Simulation summary

With MS0, we obtain for DyCoSi in P4/nmm a DOS near E_F (about ±0.2 eV) of 1.612 states/eV per atom, a spin polarisation in the vicinity of the Fermi level of -63.22 % and a max. atomic spin moment m_s of 4.784 μ_B.

With optB86b-vdW, we obtain for HfO₂ (hafnium oxide) in #137 a V/N of 11.0 Å3/atom. In the lab, HfO2 (P21/c) shows a volume of 11.53 Å³/atom (diffraction).